First-principles data

Formula; Symmetry; Case; experiment; Functional; Remark; Result
ordered Sn0.125Si0.875C; Cm, monoclinic; ε_biax = -1% in the (001) plane; -; GGA-PBEsol; -; CBM effective mass 0.29 m₀
Cd2HgS2Se; P3m1, trigonal; biaxially strained by -2.4% in the (0001) plane, cell otherwise fixed; -; PET-OMat-S (machine-learned potential); -; "strain energy E_s 11.74 meV/atom; mean in-plane stress σ_∥ (positive = tensile) -2.987 GPa"
ordered BeSe0.75S0.25; P-43m, cubic; biaxially strained by -3% in the (111) plane, cell otherwise fixed; -; GGA-PBE; -; "average nearest-neighbor distance 2.131 Å; shortest bond length from S to its first coordination sphere 2.095 Å; distance from sulfur to the furthest atom in its first coordination sphere 2.126 Å"
ordered W0.75Mo0.25S2; Imm2, orthorhombic; ε_biax = -1% in the (010) plane; -; PBE+D3(BJ); doubtful; CBM effective mass 0.51 m₀
CoRh2O4; Fd-3m; -2% biaxial strain in the (001) plane; unstrained CoRh2O4 (cubic spinel, Fd-3m): ordered moment 3.11 μB (for Co, 4 K, neutron powder diffraction); r²SCAN; -; "maximum local spin moment 2.546 Bohr magnetons; mean in-plane stress σ_∥ (positive = tensile) -5.158 GPa"
ordered Ga0.5Al0.5P; R3m, rhombohedral; -; -; GGA-PBEsol; -; average volume per atom 20.3 A^3/atom
AgInHf2O6; P4/mmm; -; -; SCAN; doubtful; average DOS within approximately ±0.2 eV of the Fermi level 0.067 states/eV per atom
fluorite-type barium difluoride; -; -; highest zone-centre phonon 240.9 cm⁻¹ (fluorite, single crystal, 300 K, Raman spectroscopy); PBE+D3; without LO-TO splitting; highest Γ-point phonon frequency 238 1/cm